DFT results

At the r2SCAN meta-GGA level, a (100) film of In5Ag12Au2 (about 13 Å thick (on the ordered crystal's own axes), with Al for the outermost In) shows a theoretical band gap E_g of 0.00 eV. According to N12, the (001) facet of InCu2Si (P21/m) (12.5 Å film) has a theoretical band gap E_g of 0.00 eV. According to HISS, the (010) facet of PtCoLa2O6 (P21/c) (5.8 Å film) has a theoretical band gap E_g of 1.91 eV. According to HSE12s, YI3 (R-3) has a theoretical band gap E_g of 3.96 eV. According to HSE06 hybrid DFT, GeSeTe (I212121) has a theoretical band gap E_g of 1.00 eV. At the B1WC level, MgZn3Se2S2 (Cmm2) shows a theoretical band gap E_g of 2.85 eV. According to HSEsol, the (110) facet of SnCuPdSc (F-43m) (9.1 Å film) has a theoretical band gap E_g of 0.00 eV. At the HISS level, SnPd2Se3 (P-3m1) shows a theoretical band gap E_g of 0.00 eV. According to WC, the (11-20) facet of Al4CdSb4S (R3m) (6.5 Å film) has a theoretical band gap E_g of 0.36 eV. According to r2SCAN+SOC, the (100) facet of Pt2ScSi2 (P4/nmm) (9.7 Å film) has a theoretical band gap E_g of 0.00 eV. According to HSE06 hybrid DFT, Ni3Ca2O8 (C2/m) has a theoretical band gap E_g of 2.53 eV. At the HSEsol level, the (11-20) facet of InAg4Au (P3m1) (8.9 Å film) shows a theoretical band gap E_g of 0.00 eV. At the optPBE-vdW level, the (110) facet of LaBa3O4 (Pmn21) (11.5 Å film) shows a theoretical band gap E_g of 0.00 eV. According to rVV10, HfZr2TiS8 (Pm) has a theoretical band gap E_g of 0.46 eV. At the DFT-LDA level, a (10-10) film of Ca2YGa6 (about 13 Å thick ({11-20} on the underlying hexagonal axes), with Cd for the outermost Ca) shows a theoretical band gap E_g of 0.00 eV. At the HSE06 hybrid DFT level, the (100) facet of orthorhombic RuB2 (18.5 Å film) shows a theoretical band gap E_g of 0.00 eV. When bulk RuB2 (Pmmn) is measured, the band gap is 0 eV (a metal, no gap).